DFT-r2SCAN gives Ca3ZnIn (Cmcm) a distance between the nearest calcium and zinc atoms of 3.20 Å and a distance between the nearest calcium and indium atoms of 3.21 Å. r2SCAN+rVV10 gives BaAcAlS4 (P21/m) a computed lowest direct bandgap of 2.50 eV and a computed band gap in the presence of spin-orbit coupling of 2.33 eV. DFT-r2SCAN gives Cs2KPdF6 (I4/mmm) an occupation n_5p per Cs atom of 5.9, a centre of gravity of the occupied Cs 5p states with respect to the top of the valence band of -6.95 eV, an occupation n_3p per K atom of 6.0, a centre of gravity of the occupied K 3p states with respect to the top of the valence band of -11.87 eV, an occupation n_4d per Pd atom of 7.9 and a centre of gravity of the occupied Pd 4d states with respect to the top of the valence band of -3.12 eV. DFT-HSE06 gives K2TlRuCl6 (P-1) a largest magnitude of the magnetisation integrated over one Ru-centred atomic sphere of 0.75 μ_B. r2SCAN+rVV10 gives NH4GaF4 (I4/mcm) an in-plane (ab) electron effective mass of 0.52 m_0 and an electron effective mass along c of 0.53 m_0. As measured, Mn3PdN (Pm-3m) has a volume of 12.60 Å³/atom (diffraction). DFT-r2SCAN gives antiperovskite Mn3PdN an average volume per atom of 12.6 Å³ per atom. DFT-r2SCAN gives BaPt4B (Pnma) an electric field gradient V_zz at Ba of -11.6 ×10²¹ V/m², an asymmetry parameter of the electric field gradient at Ba of 0.92, a magnitude of C_Q(Ba) of 66.1 MHz, a highest NQR transition frequency for Ba of 37.4 MHz, an electric field gradient V_zz at B of -0.60 ×10²¹ V/m² and an asymmetry parameter of the electric field gradient at B of 0.58. DFT-r2SCAN predicts that Sr2Mn2O4Te (Pnma) has an electric field gradient V_zz at Sr of -9.07 ×10²¹ V/m², an asymmetry parameter of the electric field gradient at Sr of 0.79, a magnitude of C_Q(Sr) of 66.9 MHz, a highest NQR transition frequency for Sr of 10.6 MHz, an electric field gradient V_zz at Te of 9.02 ×10²¹ V/m² and an asymmetry parameter of the electric field gradient at Te of 0.08.